Simulation summary

r²SCAN predicts that cubic O$_3$Re (Pm$\bar{3}$m) (remark: doubtful) has an electron-phonon resistivity at 300 K of 5.7 μΩ cm. When O3Re (Pm-3m) is measured, the resistivity is 9.2 μΩ cm (295 K).
r²SCAN gives AlB2-type B$_2$Hf (-2.4% [0001] uniaxial strain, lateral dimensions fixed) an electron-phonon resistivity at 300 K of 4.6 μΩ cm. When unstrained B2Hf (P6/mmm) is measured, the resistivity is 8.8 μΩ cm (293 K).
GGA-PBEsol gives famatinite Cu$_3$S$_4$Sb (at a pressure of 4 GPa) (remark: doubtful) an electron-phonon resistivity at 300 K of 88.7 μΩ cm.
r²SCAN gives rock-salt PSc an electron-phonon resistivity at 300 K of 15.3 μΩ cm.
r²SCAN predicts that rock-salt NZr has an electron-phonon resistivity at 300 K of 14.5 μΩ cm. In experiments on it, the resistivity is 13.6 μΩ cm (rock-salt, bulk, approximate).
GGA-PBEsol predicts that B2 TiRu (Pm-3m) (+1% biaxial strain in the (110) plane) has an electron-phonon resistivity at 300 K of 5.4 μΩ cm.
GGA-PBEsol predicts that Ag (Fm-3m) has an electron-phonon resistivity at 300 K of 1.6 μΩ cm. In experiments on Ag (Fm-3m), the resistivity is 1.6 μΩ cm (fcc, 293 K).
GGA-PBEsol gives Hf2NbC2N (P3m1) an electron-phonon resistivity at 300 K of 40.8 μΩ cm.
r²SCAN predicts that A15 IrNb$_3$ (constrained to the Nb$_3$Au lattice) has an electron-phonon resistivity at 300 K of 28.9 μΩ cm.
r²SCAN predicts that hcp Y (P63/mmc) has an electron-phonon resistivity at 300 K of 60.6 μΩ cm. In experiments on it, the resistivity is 57 μΩ cm (298 K).
r²SCAN predicts that CaF2-type Al$_2$Pt (at a pressure of 1.5 GPa) has an electron-phonon resistivity at 300 K of 6.8 μΩ cm.
GGA-PBEsol gives tetragonal Cu$_2$PtRh (P4mm) an electron-phonon resistivity at 300 K of 13.9 μΩ cm.
GGA-PBEsol predicts that trigonal AlCuPt$_2$ (P3m1) has an electron-phonon resistivity at 300 K of 6.5 μΩ cm.
GGA-PBEsol predicts that CrB-type BNb has an electron-phonon resistivity at 300 K of 9.0 μΩ cm. When it is measured, the resistivity is 64.5 μΩ cm (CrB type, ceramic, hot-pressed).
r²SCAN predicts that CuAl3 (I4/mmm) has an electron-phonon resistivity at 300 K of 4.4 μΩ cm.
r²SCAN predicts that trigonal ordered Ta$_{0.5}$Nb$_{0.5}$C (P$\bar{3}$m1) has an electron-phonon resistivity at 300 K of 30.9 μΩ cm.
GGA-PBEsol predicts that AlCTi$_2$ MAX phase (+2% (0001) biaxial strain, out-of-plane dimension fixed) has an electron-phonon resistivity at 300 K of 12.5 μΩ cm. In the lab, unstrained AlCTi2 (P63/mmc) shows a resistivity of 22.6 μΩ cm (298 K, electrical conductivity).
GGA-PBEsol gives TiW2 (I4/mmm) an electron-phonon resistivity at 300 K of 11.9 μΩ cm.
r²SCAN gives cubic Al (Fm$\bar{3}$m) (at a pressure of 6 GPa) an electron-phonon resistivity at 300 K of 1.7 μΩ cm. In the lab, Al (fcc, Fm-3m) at ambient pressure shows a resistivity of 2.7 μΩ cm (bulk).
r²SCAN predicts that rock-salt LaSe (Fm$\bar{3}$m) has an electron-phonon resistivity at 300 K of 23.4 μΩ cm. Measurements on it find a resistivity of 54.1 μΩ cm.
GGA-PBEsol predicts that LaAlGe (I41md) (+2.4% biaxial strain in the (001) plane) (remark: doubtful) has an electron-phonon resistivity at 300 K of 52.8 μΩ cm. Experiment gives unstrained LaAlGe (body-centred tetragonal, LaPtSi type, I41md) a resistivity of 68 μΩ cm (single crystal, 300 K).
r²SCAN predicts that IrO2 (P42/mnm) has an electron-phonon resistivity at 300 K of 8.6 μΩ cm. Experimentally, it has a resistivity of 50 μΩ cm (300 K).
r²SCAN gives bcc Ba (+2.4% [111] uniaxial strain, lateral dimensions fixed) an electron-phonon resistivity at 300 K of 25.3 μΩ cm. In experiments on unstrained Ba (Im-3m), the resistivity is 34 μΩ cm (298 K).
GGA-PBEsol predicts that rock-salt NTi (under uniaxial strain of +1% in the [111] direction) has an electron-phonon resistivity at 300 K of 14.6 μΩ cm. Experimentally, unstrained NTi (Fm-3m) has a resistivity of 21.7 μΩ cm (bulk).